Simulation summary

formula	symmetry	system	functional	remark	result	experimental value
C3H5N3O8	Cmc21	-	evGW0@PBEsol	-	theoretical Eg (direct) 7.952 eV	-
YCuTe2	C2/m	-	PBEsol	-	Hill shear modulus 24.73 GPa; Young's modulus E in the Hill approximation 63.49 GPa; ν_VRH 0.284; longitudinal sound speed in the polycrystalline material 3.567 km/s; polycrystalline shear wave velocity 1.960 km/s	-
GeSiCSn	I212121	+2% uniaxial strain along [010]	GW (G₀W₀@r²SCAN)	-	theoretical energy gap 0.94 eV	-
Ti2ReIr2CoAl2	P-4m2	-	MACE-MPA-0 (machine-learned potential)	-	mean atomic volume 14.1 Å³ per atom	-
CrRh2Sn	Fm-3m	-	PBEsol+DMFT	-	highest long-lived on-site d-electron moment in the paramagnetic (PM) phase 3.971 Bohr magnetons; largest unscreened (instantaneous) d-shell local moment 4.115 Bohr magnetons	-
Pt3Ni3Cd2	Pmmm	-	LDA	-	net spin moment 0.21 μ_B/atom	-
LuMnAl	Imma	-	PBEsol	-	net spin moment 0.00 μ_B/atom	-
Pb2Sb2S3Po2	P-3m1	-	r²SCAN+rVV10	-	C33 51.03 GPa; C44 22.41 GPa; ν_VRH 0.273	-
AgCuCdSiSe4	I-4	-	r²SCAN	-	C33 72.25 GPa; C44 26.70 GPa; ν_VRH 0.353; longitudinal sound speed in the polycrystalline material 4.016 km/s; polycrystalline shear wave velocity 1.914 km/s; Debye characteristic temperature from elastic data 222.3 K	-
ordered Ba2HgAs0.5P1.5	P1	P1 order with 38% unlike pairs	PBEsol	doubtful: it relaxed to a cell whose proportions differ from the given one's by over 8%	theoretical energy gap 0.29 eV	-
high quartz (silicon(IV) oxide)	-	-1.2% uniaxial strain along [0001]	PBEsol+D3(BJ)	-	theoretical Eg (direct) 5.915 eV	unstrained SiO2 (P42/mnm): optical gap = 8.75 eV (single crystal, 290 K, optical absorption threshold)
ZrRuCoGa	F-43m	-	r²SCAN-L	-	mean atomic volume 14.6 Å³ per atom	-
Pb6CdS7	I4/mmm	-1% biaxial strain in the (001) plane	r²SCAN	-	mean atomic volume 25.6 Å³ per atom	-
C7H8N4S	P21	-	HSE06+D3	-	theoretical energy gap 3.62 eV	-
ZnCdGe2P3As	P1	-	PBEsol	-	optical absorption threshold at 10 per micron 1.605 eV; reflectivity at 589 nm 42.38 %; 589 nm refractive index 4.184; extinction coefficient k at 589 nm 1.474; 193 nm refractive index 1.314; extinction coefficient k at 193 nm 2.555	-
alpha-divanadium pentoxide	-	-	DD-RSH-CAM	-	theoretical Eg (direct) 4.614 eV	smallest direct gap = 2.3 eV (powder, diffuse reflectance)
CsSrBr3	P4/mbm	-	PBEsol	-	mean atomic volume 39.7 Å³ per atom	-
YCo	Cmcm	-2% uniaxial strain along [100]	WC	-	mean atomic volume 19.1 Å³ per atom	-
ordered CdS0.625Se0.125Te0.25	P2/m	-	PBEsol	-	DOS near EF (about ±0.4 eV) 0.206 states/eV per atom	-
beta-dimagnesium silicate	-	+3.6% biaxial strain in the (001) plane	HSE06	-	theoretical energy gap 6.24 eV	unstrained Mg2SiO4 (forsterite, olivine, Pnma): band gap = 8.8 eV (approximate)
antifluorite dimagnesium germanide	Fm-3m	+2% biaxial strain in the (111) plane, other dimensions held	SCAN	-	ΔE vs. the undeformed cell 6.686 meV per atom; average of the two in-plane principal stresses (tension taken as positive) 2.574 GPa	-
ordered CdSe0.5S0.25Te0.25	P1	P1 order with 80% unlike pairs	PBEsol	doubtful: it relaxed to a cell whose proportions differ from the given one's by over 8%	electron effective mass m* 0.06 mₑ	-
chromous sulfide	P63/mmc	-	LAK	not the ground state	DOS near EF (about ±0.2 eV) 0.422 states/eV per atom; near-EF spin polarization 99.28 %; maximum spin magnetic moment on a single atom 3.852 Bohr magnetons	CrS (C2/c): ordered moment = 3.4 μB (for Cr, 77 K)
KFeO6Br	P312	at 5 GPa	SCAN+rVV10	-	mean atomic volume 12.5 Å³ per atom	-